First-principles data

Q: What does r2SCAN+D3(BJ) give for a bismuth substitutional on sulfur (site 3 of 4) in HfZr2TaS8 (space group C2/m, No. 12) (1 out of 16)?
A: The energy of substitution is 3.42 eV.

Task: estimate the GGA-PBEsol result for a neutral Sr vacancy (site 1 of 2) in Sr4MoAlO8 (space group Cmmm) (28-atom cell) (remark: doubtful: differences from other cells or methods may come from unequal k-meshes, smearings or other settings).
Answer: largest atomic spin magnetic moment 0.000 μ_B

Q: What does HSE06 hybrid DFT give for a neutral oxygen vacancy defect (site 1 of 3) in Mn3TeO8 (space group C2/m, No. 12) (36-atom host supercell, chemical potentials taken from the elemental phases) (remark: not the ground state; doubtful: it includes the strain energy of another functional's geometry)?
A: The formation enthalpy is 2.35 eV.

Q: What does r2SCAN meta-GGA give for CsBeBr3(010) (space group Cmc21, No. 36) (7.1 Å thick film)?
A: The surface energy is 0.09 J/m^2.

Q: What does HSE06 hybrid DFT give for SrMg2PtSi (space group I4mm, No. 107)?
A: The electronic DOS in a window of about ±0.2 eV centered on the Fermi energy is 0.302 states/eV per atom.

Q: What does GGA-PBEsol give for Pd2Ge (space group I4/mmm, No. 139)?
A: The formation energy is -0.47 eV/atom.

Q: What does HSE06 hybrid DFT give for In5GaAs2Sb4(100) (space group C2, No. 5) (20.1 Å thick film)?
A: The electron affinity is 4.29 eV.

Task: estimate the PBEsol+SOC result for CeP2(010) (space group P21/c, No. 14) (6.2 Å thick film).
Answer: electronic DOS in a window of about ±0.2 eV centered on the Fermi energy 2.060 states/eV per atom, largest atomic spin magnetic moment 0.420 μ_B and maximum absolute site-resolved orbital moment m_orb 0.573 μ_B

Task: estimate the GGA-PBEsol result for Ti3TaIn2(110) (space group P4/mmm, No. 123) (9.3 Å thick film).
Answer: workfunction 4.47 eV

Task: estimate the HSE06 hybrid DFT result for Ba2MgH6(111) (space group Fm-3m, No. 225) (9.2 Å thick film).
Answer: electron affinity 0.82 eV

Task: estimate the SevenNet-l3i5+D3(BJ) (machine-learned potential) result for a neutral S vacancy (6-fold site) in Bi2Sb2S3Te3 (space group C2/m) (30-atom cell, from the pure elements).
Answer: formation enthalpy 2.21 eV

Task: estimate the r2SCAN+D3(BJ)-ATM result for CaZnOS(11-20) (space group P63mc, No. 186) (9.3 Å thick film).
Answer: calculated min. direct gap 3.307 eV
Experimentally, CaZnOS (P63mc) has an optical gap of 4.5 eV (the peak of the host exciton's band, not its onset, at 10 K, by luminescence excitation spectroscopy, on a powder).